crystal & symmetry & case & theory & remark & result & measured \\
\hline
CaTiN₂ & I4₁/amd, No. 141 & - & PBEsol & - & E_f -1.4 eV per atom & - \\
C₄H₇I₂NS₂ & Cc, No. 9 & at 10 GPa & LDA & doubtful & me* 2.12 m0 & - \\
Mg2ZnSb2 & Ibam & - & r2SCAN & - & unit cell dimension a 6.832 Å; lattice parameter b 11.86 Å; length of lattice vector c 5.906 Å; calculated density 4.964 g/cm^3; mean nearest-neighbor separation 2.796 Å & - \\
calcium hexafluorosilicate (CaSiF₆) & R-3, No. 148 & +1% uniaxial strain along [0001] & HSE06 & - & length of lattice vector c 13.82 Å; mean nearest-neighbor separation 1.764 Å; distance from fluorine to the closest atom in its first coordination shell 1.693 Å; largest F–ligand distance in the first coordination shell 1.693 Å & unstrained CaSiF6 (R-3): a = 5.35, c = 13.583 Å (laboratory powder X-ray diffraction) \\
Si₂GeC₃ & Cm, No. 8 & +1.6% biaxial strain in the (100) plane & GFN1-xTB (tight binding) & - & orientationally averaged effective hole mass (harmonic average) 0.866 m0 & - \\
Sr₂BiTaO₆ & Fm-3m, No. 225 & on the lattice of Ba2BiTaO6 & MGGAC & - & me* 0.66 m0 & - \\
MnTaSe3 & P21/m & - & r²SCAN+rVV10 & doubtful: it relaxed to a cell whose proportions differ from the given one's by over 8% & N(E) within ~0.2 eV of EF 0.488 states/eV per atom; maximum site-projected spin moment 4.186 Bohr magnetons & - \\
Fe₅Pb & P-3m1, No. 164 & spins ferromagnetic & PBEsol+SOC & - & N(E) within ~0.2 eV of EF 0.673 states/eV per atom; maximum site-projected spin moment 2.445 Bohr magnetons; max. abs. orbital moment on a single atom 0.076 Bohr magnetons & - \\
CaScIn₆ & P4/mmm, No. 123 & - & vdW-DF-C09 & doubtful: it includes the strain energy of another functional's geometry & E_f -0.4 eV per atom & - \\
CuAsN₂ & I-42d, No. 122 & - & vdW-DF2 & - & bulk modulus K 112 GPa & - \\
HfZr4Se5Te5 & P3m1 & - & HSE06 & - & N(E) within ~0.4 eV of EF 0.154 states/eV per atom & - \\
Mn₆SiGeC₂ & I-42m, No. 121 & +2% biaxial strain in the (001) plane & PBEsol & doubtful & N(E) within ~0.2 eV of EF 0.533 states/eV per atom; spin polarisation of the electronic states near the Fermi level -0.13 %; maximum site-projected spin moment 1.600 Bohr magnetons; ΔE vs. the undeformed cell 13.09 meV per atom; mean in-plane stress σ∥ (positive = tensile) 9.726 GPa & - \\
CoNi3Se4 & P-43m & - & r2SCAN & - & bulk modulus K 52 GPa & - \\
HfCuIn & P-62m, No. 189 & +0.5% biaxial strain in the (0001) plane & PBEsol & - & N(E) within ~0.2 eV of EF 0.379 states/eV per atom; ΔE vs. the undeformed cell 0.462 meV per atom; mean in-plane stress σ∥ (positive = tensile) 0.718 GPa & - \\
C8H5NiS5 & P21 & at 3 GPa & rVV10 & - & minimum optical phonon frequency ω_min at the Γ point (imaginary modes negative) 30.24 cm^-1 & - \\
SnO & Pmn21 & +1.8% shear strain between [001] and [010] & MACE-MPA-0+D3(BJ) (machine-learned potential) & - & ΔE vs. the undeformed cell 0.193 meV per atom; shearing stress 0.181 GPa & - \\